Computed values

| Formula | Symmetry | Case | measured | Theory | Result |
|---|---|---|---|---|---|
| CaH12O6Br2 | #150 | +1% uniaxial strain along [0001] | - | HSE06@PBE | calculated smallest direct gap 5.519 eV |
| rock salt ScN | - | - | bulk modulus 221 GPa (powder, synchrotron XRD in a diamond anvil cell to 53.9 GPa) | rev-vdW-DF2 | bulk modulus 208 GPa |
| ScAlO3 | #12 | - | ScAlO3 (orthorhombic perovskite, Pnma): bulk modulus 232 GPa (298 K) | MACE-MPA-0 (machine-learned potential) | bulk modulus 160 GPa |
| MnFe2Pd4Pt5 | #25 | - | - | revPBE | magnetic moment 1.09 μB/atom |